TiAlN₂ in Pmmn, no. 59 | GGA-PBEsol | near-Fermi-level density of states (DOS, window half-width ≈ 0.2 eV) 0.261 states/eV per atom
KNaBr3 in R-3c | GGA-PBE | near-Fermi-level density of states (DOS, window half-width ≈ 0.2 eV) 1.262 states/eV per atom
ZrTiNiSi₃ in Amm2, no. 38 | r²SCAN | near-Fermi-level density of states (DOS, window half-width ≈ 0.2 eV) 0.685 states/eV per atom
Au6SnGe in Pmm2 | GGA-PBEsol | near-Fermi-level density of states (DOS, window half-width ≈ 0.2 eV) 0.279 states/eV per atom
NiCu₂Al in R3̄m, no. 166, uniaxial strain ∥ [0001]: +0.75% | vdW-DF-cx | near-Fermi-level density of states (DOS, window half-width ≈ 0.2 eV) 0.607 states/eV per atom | avg. Fermi velocity vF 4.411 10⁵ m/s | energy relative to the unstrained structure 0.484 meV per atom | applied uniaxial stress (σ > 0 for tension) 1.691 GPa
Pt₃Se₂Te₄ in C2/m, no. 12, 39% unlike-species pairs, C2/m ordering | PBE+D3(BJ) | near-Fermi-level density of states (DOS, window half-width ≈ 0.2 eV) 0.379 states/eV per atom | energy per atom referenced to the Cm atomic arrangement 15.87 meV per atom
TaTi3Si4 in Pmmm, -0.8% biaxial strain in the (001) plane | r²SCAN | near-Fermi-level density of states (DOS, window half-width ≈ 0.2 eV) 0.561 states/eV per atom | energy relative to the unstrained structure 1.099 meV per atom | direction-averaged in-plane stress σip (positive for tension) -1.409 GPa
HfTaCN in R3m, no. 160 | LDA | near-Fermi-level density of states (DOS, window half-width ≈ 0.2 eV) 0.286 states/eV per atom | avg. Fermi velocity vF 7.920 10⁵ m/s
MgY2NiCd in Cmmm | revPBE | near-Fermi-level density of states (DOS, window half-width ≈ 0.2 eV) 0.862 states/eV per atom
Ti2W3 in Fmmm, -1.5% biaxial strain in the (010) plane | SCAN | near-Fermi-level density of states (DOS, window half-width ≈ 0.2 eV) 1.033 states/eV per atom
LaPd2Ge2 in I4/mmm, on the lattice of LaNi2Ge2 | GGA-PBEsol | near-Fermi-level density of states (DOS, window half-width ≈ 0.2 eV) 0.511 states/eV per atom | intraband plasma frequency ωp (isotropic average) 5.283 eV | in-plane Drude plasma frequency 4.460 eV | unscreened plasma frequency along c 6.630 eV | bulk resistivity × MFP, directional mean 11.36 10⁻¹⁶ Ω m² | ρλ perpendicular to the c-axis 14.44 10⁻¹⁶ Ω m²
Nb₃VCN₃ in Pmm2, no. 25, uniaxial strain ∥ [010]: +1% | r²SCAN | near-Fermi-level density of states (DOS, window half-width ≈ 0.2 eV) 0.541 states/eV per atom
MgCAg₃ in Pm3̄m, no. 221, cell parameters taken from MgCNi₃ | GGA-PBE | near-Fermi-level density of states (DOS, window half-width ≈ 0.2 eV) 0.120 states/eV per atom
ZrTe₂ (zirconium ditelluride) in P3̄m1, no. 164 | LDA | near-Fermi-level density of states (DOS, window half-width ≈ 0.2 eV) 0.344 states/eV per atom | avg. Fermi velocity vF 5.430 10⁵ m/s
TiCu in R3̄m, no. 166 | GGA-PBE | near-Fermi-level density of states (DOS, window half-width ≈ 0.2 eV) 1.213 states/eV per atom | avg. Fermi velocity vF 3.189 10⁵ m/s
InGaNAs in Pm, no. 6, uniaxial strain ∥ [010]: +0.5% | GGA-PBEsol | near-Fermi-level density of states (DOS, window half-width ≈ 0.2 eV) 0.103 states/eV per atom | energy relative to the unstrained structure 0.112 meV per atom | applied uniaxial stress (σ > 0 for tension) 0.521 GPa
Ni2AgCu3 in Pm, +1.2% biaxial strain in the (001) plane | GGA-PBEsol | near-Fermi-level density of states (DOS, window half-width ≈ 0.2 eV) 0.639 states/eV per atom | energy relative to the unstrained structure 3.080 meV per atom | direction-averaged in-plane stress σip (positive for tension) 3.620 GPa
MoB-type tungsten monoboride | r²SCAN | near-Fermi-level density of states (DOS, window half-width ≈ 0.2 eV) 0.285 states/eV per atom
NiPt in R3̄m, no. 166, uniaxial strain ∥ [0001]: +1.2% | LDA | near-Fermi-level density of states (DOS, window half-width ≈ 0.2 eV) 1.624 states/eV per atom | avg. Fermi velocity vF 3.211 10⁵ m/s | spin polarization near EF -58.36 % | maximum spin magnetic moment on a single atom 0.720 μ_B [experiment: unstrained Ni0.5Pt0.5 (alloy, Fm-3m): ordered moment = 0.28 μB (for Ni, magnetic diffuse neutron scattering)]
SnSi4C3Ge2 in R3m | optB88-vdW | near-Fermi-level density of states (DOS, window half-width ≈ 0.2 eV) 0.149 states/eV per atom
alpha-molybdenum disilicide in I4/mmm, no. 139, uniaxial strain ∥ [110]: +1.6%, transverse dimensions constant | GGA-PBEsol | near-Fermi-level density of states (DOS, window half-width ≈ 0.2 eV) 0.083 states/eV per atom | energy relative to the unstrained structure 4.884 meV per atom | applied uniaxial stress (σ > 0 for tension) 7.140 GPa
TiMoAlC in P3̄m1, no. 164 | r²SCAN | near-Fermi-level density of states (DOS, window half-width ≈ 0.2 eV) 0.293 states/eV per atom
WTiO₄ in Cmmm, no. 65, (100) in-plane biaxial strain of -4.5% | GGA-PBE | near-Fermi-level density of states (DOS, window half-width ≈ 0.2 eV) 0.578 states/eV per atom | energy relative to the unstrained structure 89.60 meV per atom | direction-averaged in-plane stress σip (positive for tension) -31.40 GPa
RuIrCo₂ in P4/mmm, no. 123 | GGA-PBE | near-Fermi-level density of states (DOS, window half-width ≈ 0.2 eV) 1.242 states/eV per atom | avg. Fermi velocity vF 4.064 10⁵ m/s | spin polarization near EF -0.35 % | maximum spin magnetic moment on a single atom 0.772 μ_B